Computed values

formula; space group; functional; remark; result; lab value
C8H20N22O6; #2; r2SCAN+rVV10; -; calculated least direct gap 3.11 eV; -
CsLi2ICl2; #11; HSE06 hybrid DFT; -; "calculated least direct gap 5.98 eV; calculated band gap with spin-orbit coupling 5.76 eV; calculated least direct gap with spin-orbit coupling 5.76 eV"; -
Rb2In2SnO6; #12; HSE06 hybrid DFT; -; "calculated least direct gap 3.88 eV; calculated band gap with spin-orbit coupling 3.79 eV; calculated least direct gap with spin-orbit coupling 3.88 eV"; -
Ba5OSe4; #79; HSE06 hybrid DFT; -; "calculated least direct gap 3.10 eV; calculated band gap with spin-orbit coupling 2.79 eV; calculated least direct gap with spin-orbit coupling 2.93 eV"; -
Cs2Zn(SO4)2·6H2O Tutton's salt; -; HSE06 hybrid DFT; -; "calculated least direct gap 6.76 eV; calculated band gap with spin-orbit coupling 6.76 eV"; -
Sr3LaCo2Ta2O12; #6; HSE06 hybrid DFT; -; "calculated least direct gap 1.99 eV; calculated band gap with spin-orbit coupling 1.93 eV"; -
CsCeVS4; #11; HSE06 hybrid DFT; -; calculated least direct gap 1.77 eV; -
ZrMo6S8; #148; HSE06 hybrid DFT; -; "calculated least direct gap 0.75 eV; calculated band gap with spin-orbit coupling 0.64 eV"; -
Cu2TeS3; #9; HSE06 hybrid DFT; -; "calculated least direct gap 1.90 eV; calculated band gap with spin-orbit coupling 1.47 eV; calculated least direct gap with spin-orbit coupling 1.82 eV"; -
C12H16Br2O2; #2; HSE06 hybrid DFT; -; "calculated least direct gap 4.47 eV; calculated band gap with spin-orbit coupling 4.44 eV"; -
K3PrTb2Te6; #12; HSE06 hybrid DFT; 4f levels left out; "calculated least direct gap 2.51 eV; calculated band gap with spin-orbit coupling 1.58 eV; calculated least direct gap with spin-orbit coupling 2.38 eV"; -
Na5FeF8; #65; HSE06 hybrid DFT; -; calculated least direct gap 5.86 eV; -
Cs2RbBAs2; C2/c; HSE06 hybrid DFT; -; "calculated least direct gap 2.24 eV; calculated band gap with spin-orbit coupling 2.12 eV"; -
LiPuO2; P21/c; HSE06 hybrid DFT; -; calculated least direct gap 2.35 eV; -
CoAs2Te2O10; P-1; HSE06 hybrid DFT; -; "calculated least direct gap 3.59 eV; calculated band gap with spin-orbit coupling 3.48 eV"; -
Nd2HfS5; #62; HSE06 hybrid DFT; 4f levels left out; "calculated least direct gap 1.81 eV; calculated band gap with spin-orbit coupling 1.78 eV; calculated least direct gap with spin-orbit coupling 1.78 eV"; -
KTlZrTe3; P21/m; HSE06 hybrid DFT; -; "calculated least direct gap 0.91 eV; calculated band gap with spin-orbit coupling 0.57 eV; calculated least direct gap with spin-orbit coupling 0.82 eV"; -
SrCaMg2F8; I-4; HSE06 hybrid DFT; -; "calculated least direct gap 9.17 eV; calculated band gap with spin-orbit coupling 9.15 eV"; -
MnInO3; P63cm; HSE06 hybrid DFT; -; calculated least direct gap 2.47 eV; -
Co2Sn3Te3; #148; HSE06 hybrid DFT; -; "calculated least direct gap 1.09 eV; calculated band gap with spin-orbit coupling 1.04 eV; calculated least direct gap with spin-orbit coupling 1.04 eV"; -
EuMoF6; R-3; HSE06 hybrid DFT; -; calculated least direct gap 0.58 eV; -
Bi5TiNbWO15; #5; r2SCAN meta-GGA; -; "calculated least direct gap 2.34 eV; calculated band gap with spin-orbit coupling 2.17 eV"; -
CsRb2BiBr6; #14; r2SCAN+rVV10; -; "calculated least direct gap 3.95 eV; calculated band gap with spin-orbit coupling 2.87 eV"; -
Rb2KHoF6; #14; HSE06 hybrid DFT; 4f levels left out; calculated least direct gap 8.67 eV; -
Rb(NH3)2F; #15; HSE06 hybrid DFT; -; "calculated least direct gap 6.13 eV; calculated band gap with spin-orbit coupling 6.13 eV"; -
Np2VCl8; #12; HSE06 hybrid DFT; -; calculated least direct gap 3.22 eV; -
Th3As4; #220; HSE06 hybrid DFT; -; "calculated least direct gap 0.74 eV; calculated band gap with spin-orbit coupling 0.43 eV; calculated least direct gap with spin-orbit coupling 0.65 eV"; band gap 0.43 eV (experimental value quoted from the Gmelin handbook)
Li2FeSiO4; P21/c; HSE06 hybrid DFT; -; calculated least direct gap 3.65 eV; -
ZnSnF4; #15; r2SCAN meta-GGA; -; "calculated least direct gap 3.67 eV; calculated band gap with spin-orbit coupling 3.52 eV"; -
high-pressure spodumene (LiAlSi2O6); -; HSE06 hybrid DFT; -; "calculated least direct gap 7.59 eV; calculated band gap with spin-orbit coupling 7.55 eV"; -
Li2Ag2ZnF6; #12; HSE06 hybrid DFT; -; "calculated least direct gap 3.99 eV; calculated band gap with spin-orbit coupling 3.76 eV"; -
PbReO4Cl; #31; HSE06 hybrid DFT; -; "calculated least direct gap 4.70 eV; calculated band gap with spin-orbit coupling 4.18 eV; calculated least direct gap with spin-orbit coupling 4.29 eV"; -